We ran DFT-LDA on monoclinic Hf₃WSi₂ (C2, no. 5) and found that its density of electronic states g(E) within roughly 0.4 eV on either side of the Fermi level is 0.567 states/eV per atom. We ran DFT-LDA on CuSnO2 (P4mm) (remark: doubtful: it relaxed to a cell whose proportions differ from the given one's by over 8%; without LO-TO splitting) and found that its highest optical phonon frequency at Γ is 550 cm^-1. When rhombohedral ordered InGa₀.₅Al₀.₅O₃ (R3, no. 146) is calculated with HSE06@PBE, the calculated band gap E_g is 3.53 eV. When triclinic ordered Si₁.₅Sn₀.₂₅Ge₀.₂₅C (P1, no. 1) ((001) in-plane biaxial strain of +0.5%) is calculated with r2SCAN meta-GGA, the mean atomic volume is 13.8 Å3/atom. We ran r2SCAN meta-GGA on monoclinic InAlNSb (Cm, no. 8) (lattice fixed to that of InGaNSb) and found that its density of electronic states g(E) within roughly 0.2 eV on either side of the Fermi level is 0.328 states/eV per atom and its average Fermi velocity is 5.605 10⁵ m/s. We ran WC on a free-standing 2D crystal of SrGeO₂ and found that its ionization potential (IP) is 3.27 eV. We ran RPBE on a free-standing 2D crystal of W₂MoS₄Se₂ (biaxial in-plane strain ε = +4%) (remark: doubtful) and found that its CBM depth below vacuum is 4.57 eV. When orthorhombic Li₂TbMn₆Cu₃ (Ama2, no. 40) is calculated with DFT (PBE), the E_form is 0.19 eV per atom. When B2 HfCo (Pm3̄m, no. 221) is calculated with DFT (PBEsol), the density of electronic states g(E) within roughly 0.2 eV on either side of the Fermi level is 1.017 states/eV per atom, the average Fermi velocity is 3.547 10⁵ m/s, the spin polarization ratio near the Fermi energy is -9.39 % and the largest atomic spin magnetic moment is 0.771 μ_B. We ran DFT (PBEsol) on trigonal SnCSi₂O₈ (P3, no. 143) (remark: doubtful: it includes the strain energy of another functional's geometry) and found that its E_form is -1.96 eV per atom. We ran r2SCAN meta-GGA on Heusler Co₂MnGa and found that its bulk modulus B_0 is 192 GPa. We ran MACE-MPA-0 (machine-learned potential) on CSi3O8 (Cmmm) and found that its lowest optical-branch frequency at the BZ center (negative for an imaginary mode) is -713.1 cm^-1. We ran PBE+D2 on orthorhombic YLiS₂O₈ (Amm2, no. 38) and found that its calculated minimum vertical band gap is 5.304 eV. When hexagonal Zn₂InAlO₅ (P6₃/mmc, no. 194) is calculated with MACE-MPA-0 (machine-learned potential) (remark: without LO-TO splitting), the highest optical phonon frequency at Γ is 635 cm^-1. We ran PET-OMAD-S+D3(BJ) (machine-learned potential) on tetragonal ordered AlP₀.₅As₀.₅ (P4̄m2, no. 115) and found that its mean atomic volume is 21.1 Å3/atom. We ran PBE+D3(BJ) on rhombohedral ScSbSe₂Te (R3m, no. 160) and found that its unit-cell parameter a is 3.983 Å, its c-axis lattice parameter is 28.62 Å, its crystallographic density D_x is 5.728 g/cm³ and its average nearest-neighbour interatomic distance is 2.790 Å. We ran DFT (PBE) on monoclinic ordered Zr₀.₂₅Ti₀.₇₅Si (Pm, no. 6) (-2% [010] uniaxial strain) and found that its calculated band gap E_g is 0.00 eV. When orthorhombic selenious anhydride (Pmc2₁, no. 26) is calculated with PBE+D3(BJ), the calculated minimum vertical band gap is 3.693 eV. When trigonal Sn₂Ta₄C₃Ge₃ (P3m1, no. 156) is calculated with DFT-LDA, the mean atomic volume is 17.6 Å3/atom. When hexagonal Sc₂BN₃ (P6₃mc, no. 186) is calculated with r2SCAN meta-GGA, the crystallographic density D_x is 3.312 g/cm³, the average nearest-neighbour interatomic distance is 1.828 Å, the unit-cell parameter a is 3.318 Å, the c-axis lattice parameter is 15.01 Å and the mean Sc-site bond distance (CN = 4) is 2.056 Å. We ran DFT-LDA on Fe6CuSn4 (R-3m) and found that its density of electronic states g(E) within roughly 0.4 eV on either side of the Fermi level is 0.740 states/eV per atom, its spin polarization ratio near the Fermi energy is -31.08 % and its largest atomic spin magnetic moment is 2.010 μ_B. When rhombohedral AgHV₂O₆ (R3, no. 146) is calculated with DFT (PBEsol), the E_form is -1.67 eV per atom. Measurements on CuSbS2 (Pnma) find an optical gap of 1.4 eV (taken as an indirect edge, at an unstated temperature, by diffuse reflectance, on a powder). When monoclinic copper antimony disulphide (C2/c, no. 15) is calculated with HSE06 hybrid DFT, the calculated band gap E_g is 1.83 eV. When InGaAlN3 (P3m1) is calculated with PET-MAD-S 1.6 (machine-learned potential), the lowest optical-branch frequency at the BZ center (negative for an imaginary mode) is 57.89 cm^-1.